DFT results

We ran r²SCAN on Au5Pd2Sc3Zn4 [R-3m, No. 166] and found that its bulk modulus B_0 is 126 GPa.
We ran GGA-PBE on B2CaCo2 [Fddd, No. 70] and found that its bulk modulus B_0 is 148 GPa.
We ran r²SCAN on Ca2O4Pb [Pbam, No. 55] and found that its bulk modulus B_0 is 118 GPa.
We ran GGA-PBE on α-PbO2-type O2Sn and found that its bulk modulus B_0 is 168 GPa. As measured, it has a bulk modulus of 199 GPa (powder, X-ray diffraction in a diamond anvil cell).